Calculated properties

We ran DFT (PBE) on monoclinic Al2Au2SrK in No. 8 and found that its ΔHf is -0.35 eV/atom. We ran DFT (PBEsol) on trigonal BeHgS2 in No. 156 and found that its ΔHf is -0.49 eV/atom. When tetragonal ordered In0.5Al0.5N in No. 122 is calculated with PET-OMat-S (machine-learned potential), the ΔHf is -0.68 eV/atom. When β-GaN is calculated with DFT (PBE), the ΔHf is -0.46 eV/atom. Experiment gives GaN (P63mc) a formation enthalpy of -160 kJ/mol (298 K, thermochemical tables). When orthorhombic ordered Zr0.5Ti0.5Si2 in No. 38 is calculated with MS2 (remark: doubtful: it includes the strain energy of another functional's geometry), the ΔHf is -0.48 eV/atom. When orthorhombic ZnPdPtCo in No. 25 is calculated with DFT (PBE), the ΔHf is -0.24 eV/atom. We ran DFT-LDA on orthorhombic SnSrS3 in No. 62 (remark: doubtful: it includes the strain energy of another functional's geometry) and found that its ΔHf is -1.25 eV/atom. We ran r2SCAN+rVV10 on cubic perovskite YAlO3 in Pm-3m and found that its ΔHf is -3.60 eV/atom. When YAlO3 (perovskite, Pnma) is measured, the formation enthalpy is -1813.4 kJ/mol, or -3.7589 eV/atom (298 K). We ran PBE+U on LiNiAlF6 in P321 and found that its ΔHf is -3.23 eV/atom. When ZrTiGe2Si2 in F222 is calculated with LAK (remark: doubtful: it includes the strain energy of another functional's geometry), the ΔHf is -0.32 eV/atom. When trigonal ZrSi3Ge4 in No. 156 is calculated with SevenNet-0 (machine-learned potential), the ΔHf is 0.08 eV/atom. We ran DFT-LDA on monoclinic Al2B4N5As in No. 8 (remark: doubtful: the cells may differ in a second way, such as a distortion that only some of them made, so their differences needn't come from the stated change) and found that its ΔHf is -0.86 eV/atom. When tetragonal TaLaCa2O6 in No. 87 is calculated with DFT (PBEsol), the ΔHf is -3.08 eV/atom. When monoclinic Ta2Pb3O8 in No. 5 is calculated with BLYP (remark: doubtful: it includes the strain energy of another functional's geometry), the ΔHf is -2.09 eV/atom. We ran DFT-LDA on monoclinic NbLiO3 in No. 12 and found that its ΔHf is -2.85 eV/atom. In the lab, NbLiO3 (rhombohedral, R3c) shows a formation enthalpy of -1342 kJ/mol (powder, 298 K, oxide melt solution calorimetry with thermochemical cycle). When Ba2Ge3 in Imm2 is calculated with MACE-MPA-0 (machine-learned potential), the ΔHf is -0.47 eV/atom.